First-principles data

Formula  Symmetry  Case  Method  Remark  Result  observed
L10 FePd  P4/mmm  at 2.5 GPa  r2SCAN  -  electronic density of states near the Fermi level (within about 0.2 eV) 0.603 states/eV per atom; average electron speed at the Fermi level 5.111 10⁵ m/s; spin polarisation in the vicinity of the Fermi level -58.72 %; maximum site-projected spin moment 3.211 Bohr magnetons  FePd (P4/mmm) at ambient pressure: ordered moment 3.01 μB (for Fe, extrapolated from room temperature to 0 K, by neutron diffraction)
CNNb2  R-3m, No. 166  biaxial ε∥ = -1%, (10-10) plane  PBEsol  -  average volume per atom 11 Å³/atom  -
ordered MgS0.5Se0.5  P3m1, No. 156  -  LDA  -  average volume per atom 24 Å³/atom  -
Si5Sn  P3m1, No. 156  -  PET-OMat-S (machine-learned potential)  without LO-TO splitting  ω_max(Γ) 477 cm⁻¹  -
C3SiTaTi  C222, No. 21  -  PBE  doubtful  electronic density of states near the Fermi level (within about 0.4 eV) 0.463 states/eV per atom  -
Al3Ni2Y  P6/mmm, No. 191  -  LDA  -  average volume per atom 15 Å³/atom  -
ordered Sb2Se1.5Te1.5  P-1, No. 2  biaxial ε∥ = +1%, (001) plane  r2SCAN+D3(BJ)  -  lattice parameter along the a axis 4.197 Å; unit-cell edge length b 7.196 Å; unit-cell edge length c 10.21 Å; crystallographic density Dx 6.085 g/cm3; mean distance to the closest neighbouring atom 2.878 Å; minimum first-shell distance around Se 2.766 Å  -
In2Pt8Se  P4/mmm, No. 123  -  PBE  -  average volume per atom 17 Å³/atom  -